First-principles data

## stibnite Sb$_2$S$_3$ (space group Pnma), (100) plane strained biaxially by +1.5%
rev-vdW-DF2 results
calculated smallest direct gap: 1.256 eV
experimental value: unstrained Sb2S3 (Pnma): smallest direct gap 1.72 eV (single crystal, optical absorption)

## tungsten selenide (WSe$_2$) (space group P$\bar{6}$m2)
hybrid DFT (HSE06) results
calculated smallest direct gap: 1.949 eV
experimental value: WSe2 (2H, P63/mmc): smallest direct gap 1.78 eV (single crystal, 117 K, A exciton series limit, n = 2 to 5, thickness above 200 nm, exciton absorption series)

## C$_{14}$H$_4$I$_6$N$_4$ (space group P$\bar{1}$)
r²SCAN+D3(BJ)-ATM+SOC results
calculated smallest direct gap: 1.476 eV

## BaCaAg$_2$Te$_2$F$_2$ (space group P4mm)
evGW0@r²SCAN results
calculated smallest direct gap: 2.537 eV

## scheelite-type CaMoO4 (space group I41/a), at 2 GPa
DFT-PBEsol results
calculated smallest direct gap: 3.339 eV
experimental value: CaMoO4 (tetragonal scheelite, I41/a) at ambient pressure: band gap 4.5 eV (single crystal, optical absorption)

## cesium silver bismuth bromide (Cs$_2$AgBiBr$_6$) (space group Fm$\bar{3}$m), (111) plane strained biaxially by +1%
HSE06@PBE results
calculated smallest direct gap: 3.189 eV
experimental value: Cs2AgBiBr6 (Fm-3m): smallest direct gap 2.5 eV (film, optical absorption)

## C3BrN (space group P21/m), at 2 GPa
HSE06+D3 results
calculated smallest direct gap: 4.587 eV
hole mass (harmonic mean over directions): 1.247 m_e

## CdZn$_4$S$_2$Se$_3$ (space group R3m), (0001) plane strained biaxially by -1.2%
hybrid DFT (HSE06) results
calculated smallest direct gap: 2.357 eV
energy relative to the unstrained cell: 2.918 meV/atom
mean in-plane stress, positive in tension: -1.519 GPa

## Tl$_3$AsSe$_3$ (space group R3m), +2.25% [1$\bar{1}$00] uniaxial strain
GW (G0W0@PBEsol) results
calculated smallest direct gap: 0.926 eV
experimental value: unstrained Tl3AsSe3 (R3m): band gap 1.3 eV

## calcium bismuth sulfide (CaBi$_2$S$_4$) (space group I422)
AK13 results
calculated smallest direct gap: 1.603 eV

## AgH$_4$WNO$_4$ (space group I$\bar{4}$)
DD-RSH-CAM results
calculated smallest direct gap: 7.445 eV
median energy of the optical transitions: 13.01 eV

## CaSbAsO$_6$ (space group P$\bar{3}$1m)
r²SCANh results
calculated smallest direct gap: 4.537 eV

## Na$_2$Zn$_2$AsP (space group P$\bar{4}$m2)
hybrid DFT (HSE06) results
calculated smallest direct gap: 1.104 eV
hole mass (harmonic mean over directions): 0.176 m_e

## ZnTe (space group P6422)
hybrid DFT (HSE06) results
calculated smallest direct gap: 1.273 eV
hole mass (harmonic mean over directions): 0.214 m_e
experimental value: ZnTe (F-43m): band gap 2.26 eV (298 K); ZnTe (zincblende, F-43m): hole mass 0.65 m_e

## zinc-blende CdS (space group F-43m)
DFT (LDA) results
calculated smallest direct gap: 0.911 eV
experimental value: band gap 2.4 eV (sphalerite)

## B$_5$AlN$_4$P$_2$ (space group R3), (0001) biaxial strain, ε$_∥$ = +1%, ε$_⊥$ = 0
hybrid DFT (HSE06) results
calculated smallest direct gap: 3.518 eV
hole mass (harmonic mean over directions): 0.808 m_e
energy relative to the unstrained cell: 3.750 meV/atom
mean in-plane stress, positive in tension: 6.911 GPa